Computed values

Crystal & Symmetry & Case & Method & Remark & Result & experimental value \\
\hline
cubic perovskite AgTaO$_{3}$ & - & -1% equibiaxial strain in (001) & DFT (LDA) & - & volume 12 Å³ per atom & unstrained AgTaO3 (R3c): volume = 12.10 Å³/atom (diffraction) \\
3R-MoS$_{2}$ & R3m & - & DFT (LDA) & without LO-TO splitting & highest zone-center phonon frequency 471 cm⁻¹ & MoS2 (P63/mmc): highest zone-centre phonon = 470 cm⁻¹ (300 K, infrared reflectivity) \\
cubic double perovskite CoPb$_{2}$TeO$_{6}$ & - & +3% biaxial strain parallel to (001), zero out-of-plane strain & DFT (PBE) & not the ground state & density of states within about 0.2 eV of the Fermi level 0.591 states/eV per atom; spin polarisation near the Fermi level -98.83 %; largest spin moment on one atom 2.552 μB; mean in-plane stress, positive in tension 5.985 GPa & CoPb2TeO6 (P21/c): ordered moment = 2.43 μB (for Co, at 5 K, by neutron diffraction, on a powder) \\
Zn$_{3}$S$_{2}$Te & I$\bar{4}$m2 & - & DFT (PBE) & - & lattice constant a 4.037 Å; lattice constant c 16.97 Å; density 4.658 g/cm³; mean distance to the nearest neighbour 2.432 Å; shortest distance from Zn to its first shell of neighbours 2.393 Å; longest distance from Zn to its first shell of neighbours 2.614 Å & - \\
B2 TiCu & Pm-3m & - & DFT (PBE) & - & bulk modulus 129 GPa & - \\
Ga$_{2}$AlAs$_{2}$Sb & Imm2 & uniaxial strain ε = -1.5% along [100] & DFT (LDA) & - & energy relative to the unstrained cell 1.883 meV/atom; uniaxial stress, positive in tension -1.629 GPa & - \\
rock-salt ZnO & Fm$\bar{3}$m & - & HSE06@PBE & - & calculated band gap 2.6 eV & ZnO (P63mc): band gap = 3.37 eV (powder, 10 K, photoluminescence) \\
pyrite-type PdSe$_{2}$ & - & - & rev-vdW-DF2 & - & volume 20 Å³ per atom & PdSe2 (Pbca): volume = 21.20 Å³/atom (diffraction) \\
SnO2 & Fd-3m & - & DFT (PBEsol) & - & volume 29 Å³ per atom & SnO2 (P42/mnm): volume = 11.91 Å³/atom (diffraction) \\
TiTaNb$_{3}$Ru$_{5}$ & Pm & - & DFT (PBE) & - & density of states within about 0.2 eV of the Fermi level 0.543 states/eV per atom & - \\
HfCo$_{5}$NiGe$_{6}$ & Cmm2 & uniaxial strain ε = +1.5% along [100] & SevenNet-l3i5 (machine-learned potential) & - & volume 13 Å³ per atom & - \\
NbTiSi$_{4}$ & Amm2 & - & PET-OMat-S (machine-learned potential) & without LO-TO splitting & highest zone-center phonon frequency 437 cm⁻¹ & - \\
W$_{2}$MoCrN$_{4}$ & P$\bar{3}$m1 & uniaxial strain ε = -3% along [0001] & DFT (PBEsol) & doubtful: the average over energy may be far from the value at the Fermi level itself, and can even change the other way & density of states within about 0.2 eV of the Fermi level 0.445 states/eV per atom & - \\
K$_{6}$TaNbSe$_{8}$ & R3 & - & DFT (PBE) & - & hole mass (harmonic mean over directions) 1.192 m_e & - \\
Li2O & Fm-3m & +3.6% biaxial strain in the (110) plane & HSE06+D3(BJ) & - & calculated band gap 6.4 eV & unstrained Li2O (Fm-3m): band gap = 8.0 eV (single crystal) \\
rock-salt ZrN & Fm-3m & -2.4% uniaxial strain along [110], other dimensions held & DFT (PBEsol) & - & density of states within about 0.2 eV of the Fermi level 0.313 states/eV per atom; mean Fermi velocity 10.47 10⁵ m/s; energy relative to the unstrained cell 10.08 meV/atom; uniaxial stress, positive in tension -11.87 GPa & - \\
K$_{2}$TaNbS$_{6}$ & Pmm2 & - & DFT (PBE) & - & density of states within about 0.2 eV of the Fermi level 0.128 states/eV per atom & - \\
InSe & I4/mcm & - & DFT (PBEsol) & - & elastic constant C44 11.50 GPa; Poisson's ratio (Hill average) 0.284; longitudinal speed of sound in a polycrystal 2.834 km/s; transverse speed of sound in a polycrystal 1.556 km/s; elastic Debye temperature 173.3 K & InSe (hexagonal): Debye temperature = 190 K \\
YGaAl2N4 & Pm, monoclinic & in the InGaAl2N4 lattice & DFT (PBEsol) & - & mean distance to the nearest neighbour 1.908 Å; mean distance from the Y site to its 4 nearest neighbours 2.158 Å & - \\
Zr$_{2}$Mo$_{5}$CrN$_{8}$ & P2/m & - & PET-OMat-S (machine-learned potential) & - & shear modulus (Hill average) 171.2 GPa; Young's modulus (Hill average) 427.7 GPa; Poisson's ratio (Hill average) 0.249; longitudinal speed of sound in a polycrystal 7.887 km/s; transverse speed of sound in a polycrystal 4.560 km/s; elastic Debye temperature 690.1 K & - \\
GaBSb$_{2}$ & P3m1 & - & DFT (r2SCAN) & - & elastic Debye temperature 327.8 K & - \\
Al$_{3}$GaN$_{4}$ & Pm$\bar{3}$m & +1.5% equibiaxial strain in (001) & DFT (PBE) & - & energy relative to the unstrained cell 4.814 meV/atom; mean in-plane stress, positive in tension 5.731 GPa & - \\
TaNbCN & R3m & - & LAK & - & volume 11 Å³ per atom & - \\
Ti$_{3}$ZrO$_{8}$ & P$\bar{4}$m2 & - & PET-OMat-S (machine-learned potential) & - & volume 11 Å³ per atom & - \\
PdGa$_{2}$ & I4/mcm & - & PET-MAD-S 1.6 (machine-learned potential) & - & shear modulus (Hill average) 25.28 GPa; Young's modulus (Hill average) 70.12 GPa; elastic constant C11 130.8 GPa; elastic constant C12 105.6 GPa; elastic constant C13 76.76 GPa; elastic constant C33 149.1 GPa & - \\
spinel Na$_{2}$MoO$_{4}$ & - & uniaxial strain ε = -0.5% along [001] & PET-OMat-S (machine-learned potential) & - & energy relative to the unstrained cell 0.082 meV/atom; uniaxial stress, positive in tension -0.378 GPa & - \\
rock-salt TiN & Fm$\bar{3}$m & uniaxial strain ε = -2% along [001] & MEAM (force field) & - & lowest optical phonon at the zone centre (negative if imaginary) 448.1 cm⁻¹ & - \\
HgAs$_{2}$O$_{6}$ & P$\bar{3}$1m & +1.5% equibiaxial strain in (0001) & DFT (PBEsol) & - & lowest optical phonon at the zone centre (negative if imaginary) 97.93 cm⁻¹ & - \\
MgZnO$_{2}$ & P3m1 & +1.5% biaxial strain parallel to (0001), zero out-of-plane strain & DFT (LDA) & - & energy relative to the unstrained cell 4.989 meV/atom; mean in-plane stress, positive in tension 4.848 GPa & - \\
Mg$_{2}$HfSnO$_{6}$ & P4/mmm & - & SevenNet-0 (machine-learned potential) & - & lowest optical phonon at the zone centre (negative if imaginary) -239.5 cm⁻¹ & - \\
HfSeS & P$\bar{3}$m1 & -1.5% equibiaxial strain in (0001) & PBE+D3(BJ) & without LO-TO splitting & highest zone-center phonon frequency 330 cm⁻¹ & - \\
CuGaAsF & I2$_{1}$2$_{1}$2$_{1}$ & - & DFT (PBE) & - & volume 22 Å³ per atom & - \\